Within DFT-PBEsol, Cu$_3$As (tricopper arsenide) [P6$_3$22, no. 182] (remark: without LO-TO splitting) is found to have a top zone-centre optical mode of 250 cm-1.

Within PBEsol+D3(BJ), H5NCl2 [Imm2] (remark: without LO-TO splitting) is found to have a top zone-centre optical mode of 3117 cm-1.

Within DFT (r2SCAN), Ag2 Al1 F5 [Immm, no. 71] (remark: without LO-TO splitting) is found to have a top zone-centre optical mode of 600 cm-1.

Cu1 Nb1 Ti1 [P4/nmm, no. 129] was studied in DFT-PBEsol (remark: without LO-TO splitting), where its top zone-centre optical mode equals 272 cm-1.

Within DFT (r2SCAN), In1 Y2 [P6$_3$/mmc, no. 194] (+1.2% uniaxial strain along [1-100]) (remark: without LO-TO splitting) is found to have a top zone-centre optical mode of 167 cm-1.

ordered InP$_{0.2}$As$_{0.8}$ [I-4m2, no. 119] (+1.2% biaxial strain in the (001) plane) was studied in DFT (r2SCAN) (remark: without LO-TO splitting), where its top zone-centre optical mode equals 300 cm-1.

GeSi2 [I41/amd] was studied in DFT-PBEsol (remark: without LO-TO splitting), where its top zone-centre optical mode equals 482 cm-1.

Within hybrid DFT (HSE06), ordered In$_{0.25}$Al$_{0.75}$Sb [P3m1, no. 156] (+3% biaxial strain in the (11-20) plane, other dimensions held) (remark: without LO-TO splitting) is found to have a top zone-centre optical mode of 306 cm-1.

wurtzite cadmium(II) oxide (+4.5% biaxial strain in the (10-10) plane) was studied in DFT-PBEsol (remark: without LO-TO splitting), where its top zone-centre optical mode equals 437 cm-1. In experiments on unstrained CdO (rocksalt, Fm-3m), the highest zone-centre phonon is 262 cm⁻¹ (infrared measurements).

Within hybrid DFT (HSE06), Bi1 Cd1 F1 Sr1 [P4/nmm, no. 129] (remark: without LO-TO splitting) is found to have a top zone-centre optical mode of 215 cm-1.

Ca1 Li2 Pt1 [P4/mmm, no. 123] (on the lattice of CaPtAu2) was studied in DFT-PBEsol (remark: without LO-TO splitting), where its top zone-centre optical mode equals 424 cm-1.

Within SevenNet-0 (machine-learned potential), Au1 Ba2 Cu1 O4 [P4/mmm, no. 123] (remark: without LO-TO splitting) is found to have a top zone-centre optical mode of 545 cm-1.

Au1 Si2 Ti1 [P4/mmm, no. 123] was studied in SevenNet-0 (machine-learned potential) (remark: doubtful: it relaxed to a cell whose proportions differ from the given one's by over 8%; without LO-TO splitting), where its top zone-centre optical mode equals 298 cm-1.

Within PET-OMat-S (machine-learned potential), Ga2 La1 Mg1 Ni2 [P-3m1, no. 164] (remark: without LO-TO splitting) is found to have a top zone-centre optical mode of 293 cm-1.

C1 Ge7 [Amm2, no. 38] (+0.8% biaxial strain in the (001) plane) was studied in DFT (r2SCAN) (remark: without LO-TO splitting), where its top zone-centre optical mode equals 527 cm-1.

GaAlSe2 [P-6m2] (on the lattice of GaAlTe2) was studied in rVV10 (remark: without LO-TO splitting), where its top zone-centre optical mode equals 391 cm-1.

Mo1 Nb2 Pt1 [P4/mmm, no. 123] was studied in MACE-MPA-0 (machine-learned potential) (remark: without LO-TO splitting), where its top zone-centre optical mode equals 191 cm-1.

Within MACE-MPA-0 (machine-learned potential), Au3 Pt1 [P4/mmm, no. 123] (remark: without LO-TO splitting) is found to have a top zone-centre optical mode of 140 cm-1.

Within PET-OMAD-S (machine-learned potential), Al1 As1 Ga3 Sb3 [P3m1, no. 156] (remark: without LO-TO splitting) is found to have a top zone-centre optical mode of 320 cm-1.

Within r²SCAN+D3(BJ), Sr4Cl3FAt4 [I-42m] (remark: without LO-TO splitting) is found to have a top zone-centre optical mode of 236 cm-1.

Ag1 Ga1 Hf1 [P-6m2, no. 187] (on the lattice of HfPdGa) was studied in PET-OMAD-S (machine-learned potential) (remark: without LO-TO splitting), where its top zone-centre optical mode equals 247 cm-1.

Within r²SCAN+D3(BJ)-ATM, Au1 F4 Sc1 [P4/mmm, no. 123] (remark: without LO-TO splitting) is found to have a top zone-centre optical mode of 466 cm-1.

Within SevenNet-l3i5 (machine-learned potential), ordered Mg$_{0.6}$Zn$_{0.4}$Se [I-4m2, no. 119] (remark: without LO-TO splitting) is found to have a top zone-centre optical mode of 315 cm-1.

Within EAM (force field), Au1 Pt1 W1 [P4/nmm, no. 129] (remark: doubtful: it relaxed to a cell whose proportions differ from the given one's by over 8%; without LO-TO splitting) is found to have a top zone-centre optical mode of 168 cm-1.